First-principles data

At the r2SCAN level, InAl₅As₆ [No. 21] shows a volume per atom of 24 Å^3/atom. At the HISS level, ScInZr₂C₄ [No. 65] shows a volume per atom of 13 Å^3/atom. According to optB88-vdW, LuH₂Br [No. 166] has a volume per atom of 15 Å^3/atom. At the PBEsol level, HfNbMo₂N₄ [No. 10] shows a volume per atom of 10 Å^3/atom. At the r2SCAN+SOC level, Ta₂Mo₃W [No. 65] shows a volume per atom of 16 Å^3/atom. According to optB88-vdW, NbGeSe [No. 129] (remark: doubtful: the cells may differ in a second way, such as a distortion that only some of them made, so their differences needn't come from the stated change) has a volume per atom of 19 Å^3/atom. At the vdW-DF-C09 level, NaSr₂SbO [No. 123] shows a volume per atom of 24 Å^3/atom. According to PBEsol, Au2AlGaS4 [I-4] has a volume per atom of 21 Å^3/atom. At the HSEsol level, CsK2ScP2O8 [P-3m1] (+2.4% uniaxial strain along [11-20]) shows a volume per atom of 15 Å^3/atom. Measurements on unstrained CsK2ScP2O8 (P-3m1) find a volume of 14.72 Å³/atom (293 K, diffraction). At the r2SCAN level, CsSrBiBr₆ [No. 149] (-0.8% isotropic strain within the (11-20) plane) shows a volume per atom of 45 Å^3/atom. At the r2SCAN+D3(BJ) level, 4H-Ge (initial space group P63/mmc) shows a volume per atom of 23 Å^3/atom. Measurements on Ge (Fd-3m) find a volume of 22.64 Å³/atom (298 K, diffraction). At the PBEsol level, B1 CaO shows a volume per atom of 14 Å^3/atom. In the lab, CaO (Fm-3m) shows a volume of 13.95 Å³/atom (298 K, diffraction). According to PBEsol, Ca₂AgAu [No. 225] has a volume per atom of 23 Å^3/atom. At the SevenNet-l3i5 (machine-learned potential) level, CaPbC₄N₄S₄ [No. 5] shows a volume per atom of 19 Å^3/atom. At the PBEsol level, La₃RuBi [No. 160] shows a volume per atom of 31 Å^3/atom. According to PBEsol, BeHg2Zn2Se5 [I-4m2] has a volume per atom of 24 Å^3/atom. According to vdW-DF2, Ta2Ru2CN [Pm] has a volume per atom of 14 Å^3/atom. At the vdW-DF-cx level, Ta₃Ru [No. 225] shows a volume per atom of 16 Å^3/atom. At the AM05 level, ZrRuFeSn [F-43m] shows a volume per atom of 16 Å^3/atom. According to PBEsol, Ti3PtN [Pmmm] has a volume per atom of 13 Å^3/atom. At the HISS level, FrRbAg2Te2 [P-3m1] (at 3 GPa) shows a volume per atom of 33 Å^3/atom. According to PET-MAD-S 1.6+D3(BJ) (machine-learned potential), rhombohedral Se [No. 148] (at 4 GPa) has a volume per atom of 23 Å^3/atom. In experiments on Se (R-3) at ambient pressure, the volume is 27.51 Å³/atom (diffraction). According to LDA, B2 YRh has a volume per atom of 19 Å^3/atom. As measured, it has a volume of 19.77 Å³/atom (diffraction). At the HSE06 level, WRu5N3 [P3m1] shows a volume per atom of 11 Å^3/atom.